First-principles data

When MnVO2S2 (Pm, monoclinic) (external pressure of 12 GPa) is calculated with PBE, the magnetization M is 0.37 Bohr magnetons per atom. We ran PBE on CoAg2Cu (R3m) (-1% uniaxial strain along [0001]) and found that its magnetization M is 0.42 Bohr magnetons per atom. When CoAgCu (P3m1, trigonal) is calculated with PBEsol, the magnetization M is 0.00 Bohr magnetons per atom. We ran PBEsol on NiPd (R-3m, rhombohedral) and found that its magnetization M is 0.52 Bohr magnetons per atom. When PbRuO3 (Pm-3m, cubic) (with the lattice vectors of BaRuO3) is calculated with PBE, the magnetization M is 0.43 Bohr magnetons per atom. When Bi2RuAlO6 (P4/mmm, tetragonal) is calculated with PBE, the magnetization M is 0.11 Bohr magnetons per atom. When Y2FeSbO7 (Imma, orthorhombic) is calculated with r2SCAN, the magnetization M is 0.00 Bohr magnetons per atom. We ran PBE+U on Li2FeF5 (C2/c, monoclinic) and found that its magnetization M is 0.00 Bohr magnetons per atom. When HfNbTi2O8 (Cmmm, orthorhombic) is calculated with WC, the magnetization M is 0.07 Bohr magnetons per atom. When Cs2CrS2 (Ibam, orthorhombic) is calculated with PBE, the magnetization M is 0.80 Bohr magnetons per atom. We ran PBE on RhCo (P-6m2) (+1.5% biaxial strain in the (11-20) plane) and found that its magnetization M is 1.26 Bohr magnetons per atom. We ran PBEsol on BiVTe4 (P2/m, monoclinic) ((001) biaxial strain, ε = -1.2%) and found that its magnetization M is 0.14 Bohr magnetons per atom. When L10 NiFe (P4/mmm) (at 6 GPa) is calculated with PBE, the magnetization M is 1.61 Bohr magnetons per atom. Experiment gives Fe0.5Ni0.5 (alloy, Fm-3m) at ambient pressure a saturation moment per atom of 1.65 μB (magnetisation). We ran PBEsol on VWSe5 (Pmn21, orthorhombic) (external pressure of 2.5 GPa) and found that its magnetization M is 0.14 Bohr magnetons per atom. When Li3VTe4 (Pm-3m, cubic) is calculated with PBE, the magnetization M is 0.53 Bohr magnetons per atom. When an atomically thin sheet of V2S3Se (with the lattice vectors of Sn2S3Se) is calculated with LDA, the magnetization M is 0.33 Bohr magnetons per atom. When SrMn2O4 (C2/c, monoclinic) (+1% strain applied along the [100] axis) is calculated with PBE, the magnetization M is 0.00 Bohr magnetons per atom. When RbNiCl3 (P63/mmc, hexagonal) (-1% strain applied along the [0001] axis) is calculated with PBE, the magnetization M is 0.40 Bohr magnetons per atom. When WReS3Te (P3m1, trigonal) is calculated with PBE, the magnetization M is 0.05 Bohr magnetons per atom. We ran WC on CuAl2-type FeSn2 (magnetic moments reversed on every other (100) plane) and found that its magnetization M is 0.00 Bohr magnetons per atom. When FePt2Ni (Pmmm, orthorhombic) is calculated with PBE, the magnetization M is 1.07 Bohr magnetons per atom. When Mn2Ir4HgGe (R-3m, rhombohedral) (with the lattice vectors of Mn2Co4HgGe) is calculated with r2SCAN, the magnetization M is 1.02 Bohr magnetons per atom. When Mn2AlAs3 (P-6m2, hexagonal) (external pressure of 3 GPa) is calculated with r2SCAN, the magnetization M is 1.14 Bohr magnetons per atom. When MgGd2Ge2 (P4/mbm, tetragonal) ((100) biaxial strain, ε = +1%) is calculated with LDA (VWN), the magnetization M is 2.82 Bohr magnetons per atom.